Computed values

Crystal, Space group, Case, Functional, Remark, Average volume per atom [A^3/atom], lab value
HfCoNiIn, I4̄m2, -, BEEF-vdW, doubtful, 16, -
ordered BeTe₀.₇₅Se₀.₂₅, Amm2, +2% biaxial strain in the (010) plane, AM05, -, 22, -
MgHg5Se4Te2, P3m1, -1% biaxial strain in the (0001) plane, LC-ωPBE, -, 29, -
Na₂MgHfTe₄, P2/m, -, HISS, -, 29, -
BaPdZn₂In, Imm2, at 2 GPa, rev-vdW-DF2, -, 23, -
Te, Pm3̄m, -, MS-PBEl, -, 32, Te (P3121): volume = 34.00 Å³/atom (diffraction)
Sn₂ZrS₃Te₃, P3m1, -, rVV10, -, 28, -
GaSb, R-3m, +1% uniaxial strain along [0001], PET-MAD-S 1.6 (machine-learned potential), -, 29, -
Ti₂PdB₂, Cmmm, -, SevenNet-0 (machine-learned potential), doubtful: it relaxed to a cell whose proportions differ from the given one's by over 8%, 11, -
SrPt₂ZnMg, I4̄m2, -, PET-OMAD-S (machine-learned potential), -, 20, -
luzonite-type In₀.₂₅Ga₀.₇₅As, -, -, GFN1-xTB (tight binding), -, 24, -
NaGaP2Se3S3, P1, -, PET-OMat-S+D3(BJ) (machine-learned potential), -, 22, -
SrMnIrP₂, I4̄m2, -, PET-OMat-S (machine-learned potential), -, 18, -
PdZn3, P63/mmc, -, HSE12s, -, 14, -
TiRh₂Zn, P4/mmm, -, MS-PBEl, -, 14, -
Cd₄Zn₃S₅Te₂, R3m, at 4.5 GPa, r2SCAN+D3(BJ), -, 23, -